Simulation summary

intermetallic Fe₅Co₃ (Im3̄m) was studied in PBEsol, where its average volume per atom equals 11.0 Å^3/atom.
Cd₄S₂SeTe (P4mm) was studied in MACE-MPA-0 (machine-learned potential) (remark: doubtful: it includes the strain energy of another functional's geometry), where its formation enthalpy equals -0.42 eV/atom.
Within LDA, t-ZrO₂ is found to have a formation enthalpy of -4.02 eV/atom. As measured, ZrO2 (baddeleyite, P21/c) has a formation enthalpy of -258.2 kcal/mol.
Within PBEsol, ordered Cd₀.₅Zn₀.₅O (Cm) ((001) in-plane biaxial strain of +2%, no out-of-plane cell relaxation) is found to have a mean nearest-neighbour distance of 2.051 Å, a shortest Zn–X distance (X in the first shell) of 1.976 Å and a longest center-to-vertex distance in the Zn coordination polyhedron of 2.039 Å.
Within PBEsol, intermetallic ZnAl₂ (I4/mmm) (at a pressure of 4 GPa) is found to have a density of states within about 0.2 eV of the Fermi energy of 0.355 states/eV per atom and a mean Fermi speed of 12.78 10⁵ m/s.
In₄Ga₄P₅As₃ (P1) was studied in PBE, where its formation enthalpy equals -0.29 eV/atom.
Within PBEsol, intermetallic Ag₃Al₅ (Amm2) (+2.25% [001] uniaxial strain) is found to have a density of states within about 0.2 eV of the Fermi energy of 0.343 states/eV per atom and a σ (uniaxial, tension positive) of 1.554 GPa.
A 2D sheet of Bi₂Te₂S was studied in PET-OMat-S (machine-learned potential), where its formation enthalpy equals -0.29 eV/atom.
intermetallic AgIn₃ (P4/mmm) was studied in PBEsol (remark: doubtful: it includes the strain energy of another functional's geometry), where its formation enthalpy equals 0.02 eV/atom.
Within rVV10, HfZrSiGe (Pm) (remark: doubtful: it includes the strain energy of another functional's geometry) is found to have a formation enthalpy of -0.68 eV/atom.
Within SCAN, AlB2-type HfB2 (P6/mmm) is found to have an average volume per atom of 9.7 Å^3/atom. Experiment gives it a volume of 9.90 Å³/atom (diffraction).
intermetallic Cu₂SnAg (P6̄m2) was studied in PBE (remark: without LO-TO splitting), where its highest optical phonon frequency at Γ equals 246 cm-1.
Within PBE, CoAgGa (P3m1) (spins alternating (0001) planes) is found to have a density of states within about 0.4 eV of the Fermi energy of 0.878 states/eV per atom, a maximum atom-resolved spin moment of 1.205 μB and an E − E(FM start) of 7.52 meV per Co atom.
Co2Ni (Cm) was studied in EAM (force field), where its average volume per atom equals 11.5 Å^3/atom.
Within PET-OMAD-S (machine-learned potential), Na₂MgGeO₄ (C2/m) (under biaxial strain of -3% in the (001) plane) is found to have an average volume per atom of 9.8 Å^3/atom.
BNbC₂ (R3m) was studied in PBE, where its ρ equals 5.141 g/cm^3, its mean nearest-neighbour distance equals 1.782 Å, its lattice constant a equals 3.058 Å, its c equals 15.29 Å and its ⟨d_NN⟩ (Nb site, 4-fold coordination) equals 2.049 Å.
SbP₄TaO₁₀ (Pc) was studied in PBE, where its lattice constant a equals 7.876 Å, its length of lattice vector b equals 10.07 Å, its c equals 6.767 Å, its ρ equals 3.955 g/cm^3, its mean nearest-neighbour distance equals 1.675 Å and its conventional-cell β equals 113.5 deg.
Within PBE, Mo₆PbSe₄S₄ (P1̄) (under biaxial strain of +0.5% in the (001) plane) is found to have a lattice constant a of 6.724 Å, a length of lattice vector b of 6.824 Å, a c of 6.771 Å, a ρ of 6.560 g/cm^3, a mean nearest-neighbour distance of 2.490 Å and a shortest Pb–X distance (X in the first shell) of 2.898 Å.
Within PBEsol, ordered Zr₀.₅Ti₀.₅Si₂ (C2/m) (under biaxial strain of +0.5% in the (010) plane) is found to have a calculated band gap E_g of 0.00 eV.
the barium yttrium tantalum fluoride Ba₂YTaF₁₂ (C222) (-1% [010] uniaxial strain) was studied in HSE06@PBE, where its calculated band gap E_g equals 7.37 eV.
Within LDA, Hf₂TiSiO₈ (I4̄m2) (under biaxial strain of +2% in the (001) plane) is found to have an average volume per atom of 11.5 Å^3/atom.
A sheet of NiPS4 was studied in r2SCAN+rVV10, where its calculated band gap E_g equals 0.00 eV.
Within CHGNet 0.3.0 (machine-learned potential), rhombohedral Th₂Co₁₇ (-3% [112̄0] uniaxial strain) is found to have a strain-induced change in total energy of 5.020 meV/atom and a σ (uniaxial, tension positive) of -4.226 GPa.
VSnTiSe6 (P3m1) was studied in PBE (remark: doubtful: it includes the strain energy of another functional's geometry), where its formation enthalpy equals -0.63 eV/atom.
Within PBEsol, TaSbS8 (P422) (remark: doubtful) is found to have a density of states within about 0.2 eV of the Fermi energy of 0.047 states/eV per atom.
Ta₃AlC₂ MAX phase (under biaxial strain of +2.4% in the (0001) plane) was studied in LAK, where its density of states within about 0.4 eV of the Fermi energy equals 0.224 states/eV per atom.
Within PBEsol, intermetallic TiW (P2₁/m) is found to have a density of states within about 0.2 eV of the Fermi energy of 1.186 states/eV per atom and a mean Fermi speed of 3.357 10⁵ m/s.
Within BLYP, GeSiN₂O (Cc) (+2% uniaxial deformation along [010], cell otherwise fixed) is found to have a strain-induced change in total energy of 2.964 meV/atom and a σ (uniaxial, tension positive) of 3.483 GPa.
Within non-SCC DFTB (tight binding), SiC (P6₃/mmc) is found to have an energy relative to the R3m phase of 1117 meV/atom.
MgZn2O3 (Cc) (-4.5% uniaxial strain along [001], other dimensions held) was studied in PBEsol, where its electron effective mass equals 0.25 m_e.
Within MACE-MPA-0 (machine-learned potential), TaW₂CN₂ (P3m1) is found to have a formation enthalpy of -0.34 eV/atom.
MgSiN₂ (R3m) was studied in PBE+D3(BJ), where its bulk modulus K equals 161 GPa. Measurements on MgSiN2 (Pna21) find a bulk modulus of 184 GPa (powder).